lead zirconate in Amm2, no. 38, +1.5% shear strain between [100] and [010] / RS-DDH+SOC / calculated minimum direct band gap: 3.994 eV
magnesium metagermanate in P4mm, no. 99 / r²SCAN+rVV10 / calculated minimum direct band gap: 3.181 eV [experiment: MgGeO3 (Pbca): optical gap 5.68 eV (polycrystal, 295 K, diffuse reflectance)]
zinc tungstate in C2/c, no. 15 / LDA / calculated minimum direct band gap: 3.238 eV
Ga2In5Sb7 in R3m, no. 160 / HSE12 / calculated minimum direct band gap: 0.345 eV
orthorhombic BaCu2Se2, +1.5% biaxial strain in the (001) plane / HSE06 / calculated minimum direct band gap: 1.740 eV / median of the energy distribution of optical transitions: 5.435 eV [experiment: unstrained BaCu2Se2 (Pnma): band gap 1.8 eV (powder, 295 K, diffuse reflectance)]
thiourea in P21212, no. 18 / TASK / calculated minimum direct band gap: 4.482 eV
HLiTe in Pmc21, no. 26 / HSE06@PBE / calculated minimum direct band gap: 2.731 eV
AtBr2I in Cmc21, no. 36 / HSE06+D3(BJ) (remark: doubtful: this method may have relaxed the cell to another structure than the given one) / calculated minimum direct band gap: 2.444 eV / mh* (harmonic average over directions): 2.316 m0